Simulation summary

In4PAs3 in P3m1, neutral As-on-P antisite, 32-atom cell; PBE+D3(BJ); calculated E_gap (HOMO-LUMO): 0.000 eV
Pb₃Al in No. 221; DFT (PBE) (remark: doubtful); average DOS within approximately ±0.4 eV of the Fermi level: 0.580 states/eV per atom
MgZnSi2O6 in C2/c; DFT (PBEsol); orientationally averaged effective hole mass (harmonic average): 4.901 m_0; Hill-averaged shear modulus GH: 60.53 GPa; Hill Young's modulus EH: 149.5 GPa; maximum phonon frequency at Γ (simulation cell): 1044 cm-1; Hill-averaged Poisson ratio: 0.235; polycrystalline longitudinal sound velocity: 6.901 km/s
Ir₂Si₃ in No. 164, substitutional Ga on the Si site (6-fold site), 1 in 18; r2SCAN meta-GGA; average DOS within approximately ±0.4 eV of the Fermi level: 0.181 states/eV per atom
SnGe2SeTe2 in P3m1, (010) surface, 8.5 Å film; DFT (PBE); mean nearest-neighbor separation: 2.751 angstrom; film thickness measured between the outermost atomic centers: 6.646 angstrom; separation of the closest pair of atoms: 2.562 angstrom
AlNbTi₂C₂ in No. 156, substitutional Mo on the Nb site (6-fold site), 1 in 8; r2SCAN meta-GGA (remark: doubtful: it includes the strain energy of another functional's geometry); substitutional energy: 1.1 eV
BiSb3Se3Te3 in Cm, sheet, 1 layer; rev-vdW-DF2; CBM depth below vacuum: 4.8 eV
In2AlP2Sb in Imm2, neutral In vacancy (next to 4 P), 30-atom cell, from the pure elements; DFT (PBEsol); formation enthalpy: 3.6 eV
Ga₂InTe₃, two-dimensional (2D) nanosheet; DFT (PBEsol); IP: 5.4 eV
4H-ZnS (101̄0) surface, 6.7 Å film; r2SCAN meta-GGA; CBM depth below vacuum: 3.6 eV [experiment: ZnS (phase not stated): electron affinity = 3.9 eV (300 K)]
Al₂SrSi₂ (112̄0) surface in No. 164, 8.4 Å film; r2SCAN meta-GGA; calculated Eg (direct): 1.005 eV
B2 CsCl, neutral Cs monovacancy, 32-atom cell; r2SCAN+rVV10 (remark: doubtful: the moment doesn't fit the electron count, so bands are partly filled on this k-mesh); calculated max. energy gap near EF: 5.986 eV; calculated E_gap (HOMO-LUMO): 0.000 eV [experiment: undoped CsCl (Pm-3m): band gap = 8.3 eV]
Mo2SSe3 in C2/m; PBE+D3(BJ); volume per atom: 19 Å³ per atom
Bi₂Mg₂Yb in No. 164, neutral Mg monovacancy, under -1.2% of biaxial strain in the (0001) plane, 30-atom cell; HSE06+D3(BJ) (remark: 4f levels left out); calculated max. energy gap near EF: 0.807 eV; calculated E_gap (HOMO-LUMO): 0.000 eV [experiment: undoped Bi2Mg2Yb (P-3m1): band gap = 0.3 eV (powder, thermal gap from Arrhenius fit of intrinsic resistivity)]
ordered Si₀.₅Ge₀.₅ in No. 44, substitutional As on the Ge site, under -1.2% of biaxial strain in the (110) plane, 1 in 16; GFN1-xTB (tight binding); calculated E_gap (HOMO-LUMO): 0.000 eV
Heusler TiRu2Al in Fm-3m, Ga substituting for Al, 1 in 8; r2SCAN meta-GGA (remark: doubtful); average DOS within approximately ±0.4 eV of the Fermi level: 0.708 states/eV per atom
BiSnSbS₄, neutral antisite Bi on the Sb sublattice in a sheet, 28-atom cell; DFT-LDA; calculated max. energy gap near EF: 0.526 eV; calculated E_gap (HOMO-LUMO): 0.526 eV
RbCsSe (100) surface in No. 129, 8.6 Å film; HSE06@PBE; calculated Eg (direct): 2.341 eV
SnBa₂S₄ in No. 14, substitutional Se on the S site (site 1 of 4), 1 in 16; HSE06@PBE; calculated max. energy gap near EF: 2.796 eV; calculated E_gap (HOMO-LUMO): 2.796 eV
bcc Ta, Mn on a lattice site, 12.5% Mn; DFT (PBE); average DOS within approximately ±0.4 eV of the Fermi level: 1.187 states/eV per atom
GeSb2Te4 in R3m, In substituting for Ge, 1 in 4; SCAN (remark: doubtful: it includes the strain energy of another functional's geometry); substitutional energy: -0.5 eV
CdI2-type HfS₂, two-dimensional (2D) nanosheet, 2 layers; PBE+D3(BJ); orientationally averaged effective hole mass (harmonic average): 0.260 m_0
CdBa₂As₂ in No. 36; PET-MAD-S 1.6 (machine-learned potential); volume per atom: 33 Å³ per atom [experiment: volume = 32.18 Å³/atom (150 K, diffraction)]
In₂Sb₂Te₃Se₃, two-dimensional (2D) nanosheet; DFT-LDA (remark: doubtful); CBM depth below vacuum: 5.1 eV
InGaS2 in R3m, sheet, 2 layers; revPBE+D3(BJ) (remark: doubtful); IP: 6.1 eV
Al₂GaScO₆ in No. 146, neutral Ga monovacancy, 40-atom cell; rSCAN; net spin magnetization integrated over the cell: 3 μB; largest on-site spin moment: 0.440 μB
TiCrBr3Cl3, sheet; DFT (PBEsol) (remark: doubtful: the cell and its end members may not have kept one structure); ΔE_mix vs. isostructural 2D TiCrCl₆ and 2D TiCrBr₆: 1.086 meV/atom
PbSnSe₂ in No. 123; DFT (PBE); formation energy referenced to the Fm3̄m phases of PbSe and SnSe: 6.662 meV/atom
CoFeSi₄ in No. 166; DFT (PBE); average DOS within approximately ±0.2 eV of the Fermi level: 0.599 states/eV per atom
FeKF₃ in No. 140, neutral K monovacancy, 30-atom cell; r2SCAN meta-GGA (remark: doubtful: the cells may be in different spin or electronic states, so their differences needn't come from the stated change); average DOS within approximately ±0.4 eV of the Fermi level: 0.333 states/eV per atom
Pt2STe in R3m, sheet, 1 layer; PBE+D3(BJ); cleaving energy: 1.0 J/m^2
Al₃In₃P₂Sb₄ in No. 156, substitutional As on the P site (next to 4 In), 1 in 6; PET-OMat-S (machine-learned potential); substitutional energy: -0.1 eV